{"formula": "dolomite (CaMgC2O6)", "xc": "DFT (PBEsol)", "volume [Å^3/atom]": 10.6, "experiment": "volume 10.69 Å³/atom (diffraction)"}
{"formula": "rhombohedral hafnium titanium oxide HfTiO4", "sg": "#166", "xc": "DFT (PBEsol)", "volume [Å^3/atom]": 9.8}
{"formula": "CaTa2O6", "sg": "Fm-3m", "xc": "PBE+U", "volume [Å^3/atom]": 13.9, "experiment": "CaTa2O6 (Pnma): volume 12.41 Å³/atom (diffraction)"}
{"formula": "rhombohedral RuNi intermetallic", "sg": "#166", "xc": "DFT (PBE)", "volume [Å^3/atom]": 12.5}
{"formula": "L12 AgAu3", "sg": "Pm-3m", "case": "+1% biaxial strain in the (001) plane", "xc": "SevenNet-l3i5 (machine-learned potential)", "volume [Å^3/atom]": 18.2}
{"formula": "rhombohedral Cs2FCl", "sg": "#166", "case": "-1.2% biaxial strain parallel to (0001)", "xc": "SevenNet-0 (machine-learned potential)", "volume [Å^3/atom]": 35.1}
{"formula": "orthorhombic HfGeO4", "sg": "#31", "xc": "MACE-MPA-0+D3(BJ) (machine-learned potential)", "volume [Å^3/atom]": 11.0, "experiment": "HfGeO4 (I41/a): volume 10.34 Å³/atom (diffraction)"}
{"formula": "TiMo3N4", "sg": "P-6m2", "case": "-0.75% biaxial strain in the (0001) plane", "xc": "DFT (PBE)", "volume [Å^3/atom]": 9.9}
{"formula": "B2 PdAl", "sg": "Pm-3m", "case": "+1% biaxial strain in the (110) plane", "xc": "MACE-MPA-0 (machine-learned potential)", "volume [Å^3/atom]": 14.5}
{"formula": "trigonal AlB5N6", "sg": "#156", "xc": "DFT (PBE)", "volume [Å^3/atom]": 6.7}
{"formula": "CsKSnN2", "sg": "P-4m2", "xc": "DFT (PBEsol)", "volume [Å^3/atom]": 25.5}
{"formula": "monoclinic GeSi2N4", "sg": "#6", "xc": "PET-OMat-S (machine-learned potential)", "volume [Å^3/atom]": 11.3}
{"formula": "tetragonal platinum aluminum phosphide Pt5AlP", "sg": "#123", "xc": "PET-OMAD-S (machine-learned potential)", "volume [Å^3/atom]": 14.7}
{"formula": "LiZnPO4", "sg": "I-4", "xc": "DFT (PBEsol)", "volume [Å^3/atom]": 11.8, "experiment": "LiZnPO4 (Cc): volume 11.97 Å³/atom (diffraction)"}
{"formula": "cubic chromium gallium oxide Cr3GaO", "sg": "#221", "case": "at p = 5 GPa", "xc": "DFT (PBEsol)", "volume [Å^3/atom]": 10.6}
{"formula": "KNbO3", "sg": "Amm2", "case": "+2% uniaxial strain along [100]", "xc": "PET-OMAD-S+D3(BJ) (machine-learned potential)", "volume [Å^3/atom]": 12.7, "experiment": "unstrained KNbO3 (Amm2): volume 12.94 Å³/atom (diffraction)"}
{"formula": "tetragonal Mg2GeSiN4", "sg": "#82", "case": "at p = 2.5 GPa", "xc": "PET-OMAD-S (machine-learned potential)", "volume [Å^3/atom]": 11.0}
{"formula": "MgZn3S4", "sg": "Pmn21", "xc": "SevenNet-l3i5+D3(BJ) (machine-learned potential)", "volume [Å^3/atom]": 20.2}
{"formula": "YNbO4", "sg": "P-4m2", "case": "at 8 GPa", "xc": "DFT (PBE)", "volume [Å^3/atom]": 11.1, "experiment": "YNbO4 (C2/c) at ambient pressure: volume 12.22 Å³/atom (diffraction)"}
{"formula": "trigonal indium gallium antimonide InGaSb2", "sg": "#156", "xc": "DFT (PBEsol)", "volume [Å^3/atom]": 31.6}
{"formula": "Na2MgFeF7 weberite", "xc": "PBE+U", "volume [Å^3/atom]": 13.0}
{"formula": "c-BN", "case": "-3% [111] uniaxial strain", "xc": "DFT (PBEsol)", "volume [Å^3/atom]": 5.7, "experiment": "unstrained BN (F-43m): volume 5.91 Å³/atom (diffraction)"}
{"formula": "IrSn2", "sg": "Fm-3m", "case": "at 2 GPa", "xc": "DFT (PBEsol)", "volume [Å^3/atom]": 20.9, "experiment": "IrSn2 (Fm-3m) at ambient pressure: volume 21.22 Å³/atom (diffraction)"}
{"formula": "Fe3NiAs4", "sg": "Pm", "xc": "DFT (PBE)", "volume [Å^3/atom]": 13.5}